Simulation summary

TPSS run on AlInO3 in C2/m finished: theoretical lowest direct band-gap energy E_dir = 2.248 eV
GLLB-SC run on HfZrO4 in Cmmm finished: theoretical lowest direct band-gap energy E_dir = 6.717 eV
PBE+D3(BJ) run on W3MoS2Se6 in P3m1, +0.8% biaxial strain in the (0001) plane finished: theoretical lowest direct band-gap energy E_dir = 0.577 eV
r²SCAN+rVV10 run on GaInSeTe in P-6m2 finished: theoretical lowest direct band-gap energy E_dir = 0.562 eV
SCAN run on Ge2SSe in Pmn21, +1.6% (010) biaxial strain finished: theoretical lowest direct band-gap energy E_dir = 1.347 eV [experiment: unstrained Ge2SSe (alloy, Pnma): smallest direct gap 1.38 eV (polarised absorption and photoreflectance)]
PBE0 run on YScO3 in P63/mmc finished: theoretical lowest direct band-gap energy E_dir = 5.681 eV
LDA+SOC run on Ag2S in Fm-3m, under an applied pressure of 4 GPa (remark: doubtful: the gap is so narrow that the bands may be crossed or inverted) finished: theoretical lowest direct band-gap energy E_dir = 0.040 eV [experiment: Ag2S (P21/c) at ambient pressure: band gap 1.0 eV (diffuse reflectance spectroscopy)]
HSE06@PBE run on WMoSe4 in Pmma finished: theoretical lowest direct band-gap energy E_dir = 1.474 eV [experiment: WMoSe4 (alloy, P63/mmc): smallest direct gap 1.56 eV (optical absorption at room temperature)]
HSEsol run on TiZr2HfO8 in Amm2 finished: theoretical lowest direct band-gap energy E_dir = 4.455 eV
GW (G0W0 from PBE) run on LuLaO3 in P3m1, -2.4% (0001) biaxial strain (remark: doubtful: the result may have an error that comes from the set-up or the analysis) finished: theoretical lowest direct band-gap energy E_dir = 4.779 eV [experiment: LuLaO3 (Pnma): optical gap 5.6 eV (at an unstated temperature, on a single crystal)]
PBE run on TaLaMg2N4 in I-4m2 finished: theoretical lowest direct band-gap energy E_dir = 0.603 eV
HSE06@PBE run on BaSiN2 in R3m finished: theoretical lowest direct band-gap energy E_dir = 2.280 eV [experiment: BaSiN2 (Cmce): band gap 4.1 eV (powder, diffuse reflectance)]
HSE06@PBE run on CdAs in Pbca (remark: doubtful: the step to a band edge, which was taken from another method's bands, may not hold here) finished: theoretical lowest direct band-gap energy E_dir = 0.608 eV
PBE+D3(BJ) run on AlGaInN3 in P3m1, +0.75% (11-20) biaxial strain finished: theoretical lowest direct band-gap energy E_dir = 1.550 eV
GLLB-SC run on Sn2ZrS3Se3 in Cm finished: theoretical lowest direct band-gap energy E_dir = 1.421 eV
PBE0 run on Al3PAs2 in P3m1, under an applied pressure of 4 GPa finished: theoretical lowest direct band-gap energy E_dir = 3.898 eV
PBE run on BiSc3O6 in R3, uniaxial [0001] strain of +1.5%, laterally clamped finished: theoretical lowest direct band-gap energy E_dir = 3.167 eV
r²SCAN run on GeSi2O6 in C2 finished: theoretical lowest direct band-gap energy E_dir = 5.582 eV
GW (G0W0 from PBEsol) run on CuH in P63mc, +2% biaxial strain in the (10-10) plane, other dimensions held finished: theoretical lowest direct band-gap energy E_dir = 1.772 eV
HSE06@PBE run on Hf3Si3N8 in P-6 finished: theoretical lowest direct band-gap energy E_dir = 3.506 eV
PBE run on GeSi4 in Cm, -1% (100) biaxial strain finished: theoretical lowest direct band-gap energy E_dir = 0.919 eV
PBE0 run on TaAlCa2O6 in P4/mmm finished: theoretical lowest direct band-gap energy E_dir = 4.318 eV
GW (G0W0 from LDA) run on AlInN2 in P3m1, under an applied pressure of 6 GPa finished: theoretical lowest direct band-gap energy E_dir = 1.968 eV [experiment: Al0.5In0.5N (alloy, wurtzite, P63mc): optical gap 2.56 eV (film, sputtered on sapphire, degenerate n-type 10^20-10^21 cm-3, Burstein-Moss shifted)]
PBE run on Ti2YCsO6 in P4/mmm, under an applied pressure of 7.5 GPa finished: theoretical lowest direct band-gap energy E_dir = 1.808 eV